Simulation summary

In2SbAs in I-42d | PBE | mean atomic volume 33 Å3/atom
TmNiGe2 in Immm | PBE | mean atomic volume 17 Å3/atom
FePtPdNi in Pmmm, -2.4% biaxial strain in the (001) plane | PBE | mean atomic volume 13 Å3/atom
ZrPtS4 in P2/m, +1.5% biaxial strain in the (100) plane | r2SCAN+D3(BJ) | mean atomic volume 21 Å3/atom
In4AlBAs6 in C222 | PET-OMAD-S (machine-learned potential) | mean atomic volume 24 Å3/atom
TaNbN2 in Cm, -3% biaxial strain in the (010) plane | r2SCAN | mean atomic volume 13 Å3/atom
ZrTa3Si4 in Pmm2 | LDA | mean atomic volume 16 Å3/atom
W3TaS4Se4 in P3m1 | PBE+D3(BJ) | mean atomic volume 19 Å3/atom
ε-HFeO2 | r2SCAN | mean atomic volume 8 Å3/atom [measured: volume = 8.19 Å³/atom (diffraction)]
SrMn2As2 in P-3m1, -1.6% biaxial strain in the (0001) plane | SevenNet-l3i5 (machine-learned potential) | mean atomic volume 21 Å3/atom
Ga3AlIn2N6 in P31m, -3% uniaxial strain along [1-100] | GFN1-xTB (tight binding) | mean atomic volume 14 Å3/atom
ZnTe in P6422 | bond-order (force field) (remark: doubtful: it relaxed to a cell whose proportions differ from the given one's by over 8%) | mean atomic volume 25 Å3/atom [measured: ZnTe (F-43m): volume = 28.22 Å³/atom (diffraction)]
RuIrO4 in Cmmm | PBEsol | mean atomic volume 10 Å3/atom
Si5CGe4 in R3m | PET-OMAD-S (machine-learned potential) | mean atomic volume 19 Å3/atom
Si3Ge5 in P3m1 | PBE | mean atomic volume 23 Å3/atom
ScAlN2 in R-3m | LDA | mean atomic volume 10 Å3/atom
infinite-layer CaFeO2 in P4/mmm | SevenNet-l3i5 (machine-learned potential) | mean atomic volume 13 Å3/atom [measured: volume = 12.69 Å³/atom (diffraction)]
Na4Zn4AsP3 in P-43m | r2SCAN | mean atomic volume 19 Å3/atom
NiAuGe2 in Pmn21 | PET-OMat-S (machine-learned potential) | mean atomic volume 17 Å3/atom
K2TeOF4 in Cmcm, at 1.5 GPa | PET-OMat-S (machine-learned potential) | mean atomic volume 18 Å3/atom [measured: K2TeOF4 (Cmcm) at ambient pressure: volume = 17.95 Å³/atom (diffraction)]
Al2O3 in R3m, +1.6% uniaxial strain along [0001] | PBE | mean atomic volume 9 Å3/atom [measured: unstrained Al2O3 (R-3c): volume = 8.50 Å³/atom (diffraction)]
HfTiMo2Si4 in Pmm2 | PBE | mean atomic volume 16 Å3/atom
B2 rhodium aluminide, at 10 GPa | r2SCAN | mean atomic volume 13 Å3/atom
sodium ferrite in C2/m | PET-OMat-S (machine-learned potential) | mean atomic volume 11 Å3/atom [measured: NaFeO2 (Pna21): volume = 13.60 Å³/atom (diffraction)]
Mn2NiNbO6 in R3 | MACE-MPA-0 (machine-learned potential) (remark: not the ground state) | mean atomic volume 11 Å3/atom
potassium lutetium sulfide in R-3m, +3% biaxial strain in the (10-10) plane | PBEsol+D3(BJ) | mean atomic volume 24 Å3/atom [measured: unstrained KLuS2 (R-3m): volume = 24.61 Å³/atom (301 K, diffraction)]
Hg5Se2Te3 in I-4m2 | LDA | mean atomic volume 32 Å3/atom
FeCo3S8 in R-3 | PBEsol | mean atomic volume 13 Å3/atom
PbFeO2 in P4/mmm | r2SCAN | mean atomic volume 14 Å3/atom
In4Se3S in R3m | SevenNet-l3i5+D3(BJ) (machine-learned potential) | mean atomic volume 29 Å3/atom
Hg6SeSTe4 in C222 | PBE | mean atomic volume 34 Å3/atom
γ-trisilicon tetranitride, at 4 GPa | PET-OMat-S (machine-learned potential) | mean atomic volume 8 Å3/atom [measured: Si3N4 (P63/m) at ambient pressure: volume = 10.39 Å³/atom (200 K, diffraction)]